Calculated properties

Q: What does rev-vdW-DF2 give for cadmium oxide (CdO) in Fm-3m, #225 (remark: without LO-TO splitting)?
A: The highest-frequency Γ mode without LO–TO splitting is 250 cm^-1.
In experiments on it, the highest zone-centre phonon is 262 cm⁻¹ (rocksalt, infrared measurements).

Task: estimate the HSEsol result for LaPtSn in P-6m2, #187 (ε_biax = -3.6% in the (11-20) plane) (remark: without LO-TO splitting).
Answer: highest-frequency Γ mode without LO–TO splitting 188 cm^-1